Calculated properties

VP4 in C2/c, -0.8% biaxial strain in the (100) plane
functional: PBEsol
N(E) within ~0.2 eV of E_F: 0.439 states/eV per atom
E_strain: 1.442 meV atom⁻¹
half-trace of the in-plane stress tensor (compression negative): -1.984 GPa

ZnGa2STe2Se in P1
functional: r²SCAN
a-axis length: 5.763 Å
b: 5.832 Å
unit-cell parameter c: 6.863 Å
ρ: 5.061 g/cm3
mean nearest-neighbor separation: 2.426 Å
distance from sulfur to the closest atom in its first coordination shell: 2.314 Å

Mg3Zn3Se4Te2 in P3m1
functional: HSE06
calculated smallest direct gap: 1.923 eV

anhydrite (anhydrous calcium sulfate), -0.8% uniaxial deformation along [100]
functional: PBEsol
V/N: 13 Å³ per atom
observed: unstrained CaSO4 (Cmcm): volume = 12.72 Å³/atom (diffraction)

Cu3AuAg in C2/c
functional: PET-OMat-S (machine-learned potential)
V/N: 14 Å³ per atom

MgGa2SnN4 in I-42m
functional: PBEsol
calculated smallest direct gap: 1.194 eV

Mg2BiN in R-3m
functional: SCAN+rVV10
V/N: 17 Å³ per atom

ScTi2PtN in I4/mcm
functional: rSCAN
formation energy: -1.5 eV/atom

RbTlO2 in R3m
functional: r²SCAN
remark: without LO-TO splitting
highest optical phonon frequency at Γ: 425 cm-1

Sc6Ga2N in Fm-3m, (001) plane strained biaxially by -0.5%
functional: PET-OMat-S (machine-learned potential)
V/N: 19 Å³ per atom

AlB2N3 in Imm2, (010) plane strained biaxially by +2%
functional: DD-RSH-CAM
calculated smallest direct gap: 5.763 eV

Hf2ZrS4Te2 in P3m1
functional: r²SCAN
N(E) within ~0.2 eV of E_F: 0.180 states/eV per atom

W4MoN5 in P-6m2
functional: MACE-MPA-0 (machine-learned potential)
polycrystalline shear modulus in the Voigt-Reuss-Hill approximation: 211.1 GPa
Hill-averaged Young's modulus: 551.8 GPa
elastic stiffness constant C11: 760.1 GPa
elastic stiffness constant C12: 392.2 GPa
elastic stiffness constant C13: 257.6 GPa
elastic stiffness constant C33: 952.7 GPa

SbVO4 in I41/amd
functional: SevenNet-l3i5 (machine-learned potential)
V/N: 14 Å³ per atom

TiGeAs in I4mm
functional: optB88-vdW
formation energy: -0.4 eV/atom

BeCd2ZnTe4 in R3m
functional: r²SCAN
minimum optical phonon frequency ω_min at the Γ point (imaginary modes negative): 27.01 cm-1

In6N2P3As in P3m1
functional: PBEsol
formation energy: 0.0 eV/atom

CdMg3Se2STe in Cm
functional: HSE12
calculated energy band gap: 2.8 eV

Hf4GeSi in I422
functional: PBEsol
N(E) within ~0.4 eV of E_F: 0.477 states/eV per atom

NbPt4 in I4/m
functional: MACE-MPA-0 (machine-learned potential)
polycrystalline shear modulus in the Voigt-Reuss-Hill approximation: 89.60 GPa
Hill-averaged Young's modulus: 240.4 GPa
elastic stiffness constant C11: 351.4 GPa
elastic stiffness constant C12: 199.2 GPa
elastic stiffness constant C13: 213.2 GPa
elastic stiffness constant C33: 326.3 GPa

Sc2HfTe4 in Cmmm, +2% biaxial strain in the (001) plane
functional: PBEsol
N(E) within ~0.2 eV of E_F: 0.594 states/eV per atom
E_strain: 7.322 meV atom⁻¹
half-trace of the in-plane stress tensor (compression negative): 2.089 GPa

AgZnIn in F-43m
functional: PET-OMAD-S (machine-learned potential)
V/N: 21 Å³ per atom

AgPd5Al4 in P4/mmm
functional: PBEsol
remark: without LO-TO splitting
highest optical phonon frequency at Γ: 324 cm-1

Na2HgSe2 in I4/mmm
functional: DD-RSH-CAM
calculated smallest direct gap: 3.214 eV